## sellaite (MgF₂)
rev-vdW-DF2 results
remark: without LO-TO splitting
top zone-centre optical mode: 500 cm^-1
lab value: highest zone-centre phonon 511.2 cm⁻¹ (rutile, single crystal, 300 K, Raman spectroscopy)

## rocksalt CrN
BEEF-vdW results
remark: without LO-TO splitting
top zone-centre optical mode: 519 cm^-1
lab value: CrN (Fm-3m): highest zone-centre phonon 403 cm⁻¹ (film, 300 K, far-infrared ellipsometry)

## 1T-PtS2 (P-3m1)
r2SCAN+D3 results
remark: without LO-TO splitting
top zone-centre optical mode: 346 cm^-1
lab value: PtS2 (P-3m1): highest zone-centre phonon 343 cm⁻¹ (film, Raman)

## cubic Cu₃N
GGA-PBE results
remark: without LO-TO splitting
top zone-centre optical mode: 626 cm^-1
lab value: Cu3N (cubic anti-ReO3, Pm-3m): highest zone-centre phonon 629.1 cm⁻¹ (film, FTIR reflectivity and transmissivity)